1. orthorhombic ordered Ga0.25Al0.75P0.25Sb0.25As0.5 in Amm2, #38, neutral V_Al defect (next to 2 As, 1 P and 1 Sb), 32-atom cell, from the pure elements: PBE E_form 2.72 eV
2. sulvanite-type Cu3TaS4 in P-43m: MACE-MPA-0 (machine-learned potential) formation energy from the elements -0.63 eV/atom
3. Al3In2GaSe6, nanosheet: PBE0@PBE (remark: doubtful) ionisation energy 6.52 eV
4. trigonal Li3FeF6 (lithium hexafluoroferrate) in P-31m, #162, neutral V_Li defect (site 1 of 2), 30-atom cell: LDA (remark: doubtful) theoretical width of the largest electronic gap close to EF 1.103 eV, theoretical HOMO-LUMO energy gap ΔEHL 0.000 eV
5. orthorhombic TiVGeSi3 in C222, #21: PBEsol unit-cell parameter a 4.705 Å, lattice constant b 8.468 Å, lattice parameter c 8.141 Å, ρ 5.236 g cm⁻³, mean NN distance 2.508 Å, mean V–neighbor distance (10 nearest neighbors) 2.639 Å
6. chalcopyrite CuInS2 in I-42d, (110) surface, 7.9 Å film: PBE surface formation energy 0.40 J m-2
7. orthorhombic TiWSi4 in F222, #22, (110) face, 6.0 Å film: PBE N(E) within ~0.2 eV of EF 0.603 states/eV per atom
8. triclinic TiGeSi2N4O2 in P1, #1: LAK (remark: doubtful: it includes the strain energy of another functional's geometry) ΔH_mix relative to GeSiN2O (Cc) and TiSiN2O (Cc) 10.12 meV/atom
9. rhombohedral ordered Ga0.6Al0.4P in R3m, #160, (11-20) face, 3.9 Å film: PBEsol ionisation energy 5.75 eV
10. tetragonal MoGeSi in I4mm, #107: PBEsol N(E) within ~0.4 eV of EF 0.168 states/eV per atom
11. trigonal TiCrSb2 in P-3m1, #164, (10-10) face, 14.0 Å film: LDA theoretical band gap 0.00 eV
12. TiSi2 (titanium disilicide), film, in (100) orientation,, about 7 Å thick, with Hf for the outermost Ti: PBE N(E) within ~0.2 eV of EF 0.654 states/eV per atom
13. Ta2NbC3 in P-3m1, neutral Ta-on-Nb antisite, 24-atom cell: PBE N(E) within ~0.4 eV of EF 0.315 states/eV per atom
14. MgZnO2 in P3m1, (11-20) surface, 6.5 Å film: optB86b-vdW electron affinity 3.70 eV
15. orthorhombic NbTa2Si6 in C222, #21: LAK N(E) within ~0.4 eV of EF 0.281 states/eV per atom
16. monoclinic VPtNi in C2/c, #15, (001) face, 8.5 Å film: PBEsol electron work function 5.13 eV
17. orthorhombic magnesium silicon nitride in Pna21, #33: HSE06@PBE theoretical width of the largest electronic gap close to EF 5.558 eV, theoretical HOMO-LUMO energy gap ΔEHL 5.558 eV; vs experiment: band gap 5.6 eV (wurtzite-type superstructure, orthorhombic, powder, X-ray absorption and emission spectroscopy)
18. orthorhombic ordered Sn0.125Si0.375Ge0.5 in Amm2, #38, neutral V_Sn defect, 32-atom cell, from the pure elements: optB88-vdW (remark: doubtful: it includes the strain energy of another functional's geometry) E_form 0.96 eV
19. tetragonal Co9S8 (nonacobalt octasulfide) in I4/mmm, #139, Ni_Co defect (6-fold site), 1 in 18: r2SCAN substitution energy 0.23 eV
20. orthorhombic IrWO5 in Amm2, #38, neutral V_W defect, 28-atom cell, from the pure elements: PBEsol (remark: doubtful: it includes the strain energy of another functional's geometry) E_form 9.18 eV
21. trigonal PbZrBr6 in P312, #149, nanosheet, 3 layers: rev-vdW-DF2 theoretical direct band gap 2.608 eV
22. monoclinic BiSbS3 in Cm, #8, neutral V_Sb defect (5-fold site), 30-atom cell: PBE+D3(BJ) mean outward relaxation of the nearest neighbours around the defect 0.106 Å, largest host-atom relaxation distance 0.736 Å
23. tetragonal Li6VBr8 in I4/mmm, #139, S_Br defect (6-fold site), 1 in 16: LDA theoretical width of the largest electronic gap close to EF 1.111 eV, theoretical HOMO-LUMO energy gap ΔEHL 0.000 eV
24. monoclinic ordered Hf0.5Ti0.5O2 in C2/m, #12, (100) face, 5.0 Å film: SevenNet-0+D3(BJ) (machine-learned potential) surface formation energy 1.17 J m-2